DFT results

With revTPSS, we obtain for Ga3AlN4 (space group R-3m) a theoretical Eg of 1.5 eV. In the lab, Al0.25Ga0.75N (alloy, amorphous) shows an optical gap of 4.1 eV (film, from transmission cutoff near 300 nm, UV-visible transmission). Calculations on α-SnS (space group Pnma) (at 4 GPa) with optB88-vdW yield a V/N of 23 Å^3/atom. In experiments on SnS (Pnma) at ambient pressure, the volume is 24.19 Å³/atom (diffraction). With DFT (PBEsol), we obtain for Ga6NP2As3 (space group P3m1) an incompressibility of 81 GPa. With evGW@r2SCAN, we obtain for ZnHfO3 (space group R-3) a theoretical minimum vertical band gap of 6.680 eV. With AM05, we obtain for α-Li2O (+2.4% biaxial strain in the (110) plane, other dimensions held) an εs of 8. Experiment gives unstrained Li2O (Fm-3m) a static permittivity of 8.1 (single crystal, 298 K). With SG4, we obtain for Ba3MgAg2 (space group P4/mmm) a V/N of 34 Å^3/atom. Calculations on Na2CdZnP2 (space group P-6m2) with DFT (PBEsol) (remark: doubtful: the gap is so narrow that the bands may be inverted) yield an electron band mass of 0.07 m_e. With HSE06 hybrid DFT, we obtain for CoRuAu2 (space group I-4m2) a V/N of 16 Å^3/atom. With MACE-MPA-0 (machine-learned potential), we obtain for Sr2Y2CuAgSe6 (space group Amm2) a lowest ω_opt(Γ) (< 0 if imaginary) of 43.49 1/cm. With MACE-MPA-0 (machine-learned potential), we obtain for Na2TaBiO6 (space group R3) (+1.6% biaxial strain in the (10-10) plane) (remark: doubtful) a V/N of 13 Å^3/atom. With mBJ, we obtain for PbSb2O6-type CaSb2O6 (space group P-31m) (remark: doubtful) a reciprocal of the direction-averaged inverse hole effective mass of 4.180 m_e. With MS0, we obtain for Sc2AlHg (space group Fm-3m) a V/N of 21 Å^3/atom.